First-principles data

Experimentally, BaAu2O4 (I41/a) has a volume of 15.14 Å³/atom (diffraction). Within hybrid DFT (HSE06), tetragonal BaAu₂O₄ in I4₁/a is found to have a mean atomic volume of 15.3 Å³/atom.
Within r2SCAN+rVV10, triclinic Pb₂Bi₂₃MnThTeSe₁₈S₃ in P1 is found to have a mean atomic volume of 30.4 Å³/atom.
hexagonal TiCoGe in P6̄2m was studied in DFT (r2SCAN), where its density equals 7.27 g/cm³, its energy above the convex hull of competing phases equals -16 meV atom⁻¹, its cohesive energy of the solid equals 5.00 eV per atom and its DOS at the Fermi level equals 0.29 per eV per atom.
Within r2SCAN+rVV10, trigonal TlScW₂O₈ in P3̄m1 is found to have a density of 5.81 g/cm³, an energy above the convex hull of competing phases of 63 meV atom⁻¹ and a cohesive energy of the solid of 6.34 eV per atom.
monoclinic CaO₂ in C2/c was studied in the study of doping limits (r2SCAN+rVV10, against HSE06's band edges), where its n-type doping limit (E_CBM − E_F) equals 2.69 eV.
Within HSEsol, KSr7V4O16TeI in P1 is found to have a formation enthalpy of -2.79 eV per atom.
monoclinic In₂Ga₇Te₉ in C2/m was studied in r2SCAN+rVV10, where its formation enthalpy equals -0.39 eV per atom.
Within r2SCANh, NaAg16Hg6RuSi8O32 in C2 is found to have a formation enthalpy of -1.29 eV per atom.
monoclinic Ba₃LaPd₄ in P2₁/m was studied in DFT (r2SCAN), where its average surface energy γ_avg of the Wulff particle equals 0.45 J/m², its proportion of the equilibrium particle surface occupied by the dominant facet type equals 44 %, its flatness of the minimum-surface-energy crystal shape equals 1.61, its elongation of the Wulff shape equals 1.15, its degree of sphericity of the equilibrium crystal habit equals 0.84 and its 5 nm particle formation energy equals -0.523 eV per atom.
Within DFT (r2SCAN), cubic Ni₉Si₁₆ in Fm3̄m is found to have a density of 5.10 g/cm³, an energy above the convex hull of competing phases of 73 meV atom⁻¹, a cohesive energy of the solid of 4.96 eV per atom and a DOS at the Fermi level of 0.26 per eV per atom.
Within r2SCAN+rVV10, Ba2FeO3I in P4/nmm is found to have a net magnetization of 0.00 μB per atom.
tetragonal CaScHf₂ON₃ in P4/nmm was studied in DFT (PBEsol), where its formation enthalpy equals -2.22 eV per atom.
Within DFT (r2SCAN), Pb2Al2S3 in P-3m1 is found to have a density of 5.43 g/cm³, a cohesive energy of the solid of 3.94 eV per atom and a DOS at the Fermi level of 0.144 per eV per atom.
the trigonal Hf₁₀Ge₇(31̄2̄1) surface in P3̄1m was studied in DFT (r2SCAN), where its specific surface energy equals 1.90 J/m².
Fe11Cr(CO3)12 in P-1 was studied in r2SCAN+U, where its density equals 3.90 g/cm³ and its energy above the convex hull of competing phases equals 13 meV atom⁻¹.
A neutral oxygen-site vacancy in orthorhombic NiAlBO₄ in Pnma was studied in r2SCAN+U, where its vacancy-induced change in total magnetic moment equals 0.00 Bohr magnetons.